According to r²SCAN, the (100) surface of Y4AlSe3 (Pm-3m) has a r2SCAN E_ads(N₂, molecular) of -1.82 eV.

According to r²SCAN, DyCu₂Ge₂ (I4/mmm, tetragonal) has a shear elastic modulus of 62 GPa and a Young modulus of 157 GPa.

At the r²SCAN+rVV10 level, the (331) surface of pyrochlore Y2Hf2O7 (Fd-3m) shows a surface energy γ of 1.50 J m⁻².

According to HSE06, scheelite-type hafnium silicate has a calculated min. direct gap of 6.90 eV.

According to r²SCAN, a (411)-oriented Zr₅Ga₃ surface (I4/mcm, tetragonal) (slab: large) has a F adsorption energy (r2SCAN) of -3.144 eV.

According to r²SCAN, a Ni interstitial in GaTi₄N₃ (P6₃/mmc, hexagonal) has an interstitial nickel binding energy of -0.85 eV, an excess volume of the cell with one added Ni atom over the pristine cell of 7.9 Å^3 and a net cell magnetic moment change ΔM for one added Ni atom of 0.00 μ_B.

At the r²SCAN level, NbSiO₄ (I4₁/a, tetragonal) shows a density of 5.42 g/cm^3, an energy relative to the most stable decomposition products of 118 meV per atom and a cohesive energy Ec of 6.53 eV per atom.

At the r²SCANh level, ordered Ba₀.₈₇₅Sr₀.₁₂₅PtTeO₆ (P312, trigonal) shows an average volume per atom of 15.2 A^3/atom.

According to r²SCAN, an Al interstitial in diniobium carbide (Nb₂C) (P3̄m1, trigonal) has an interstitial aluminum binding energy of -3.54 eV, a voltage on addition of one Al atom of -1.18 V, an excess volume of the cell with one added Al atom over the pristine cell of 18.1 Å^3 and a net cell magnetic moment change ΔM for one added Al atom of 0.00 μ_B.

At the an estimate of Ce³⁺'s light (r²SCAN+U ΔSCF and a learned potential's force constants) level, SrGa2S4 (Fddd) shows a predicted Stokes shift ΔS of the Ce³⁺ activator of 0.12 eV and a predicted full width at half maximum of each of the two Ce³⁺ emission sub-bands at 300 K of 136 meV.

At the r²SCAN for the defects, against the other code's G0W0 band edges level, Ba₂Ti₁₁O₂₄ (P1, triclinic) shows a p-type doping limit above the G0W0 VBM of 2.66 eV and an E_CBM(G0W0) − EF at the n-type doping limit of 0.22 eV.

According to r²SCAN, the (101) surface of Ta3Si (P42/n) has a vacuum work function of 4.30 eV.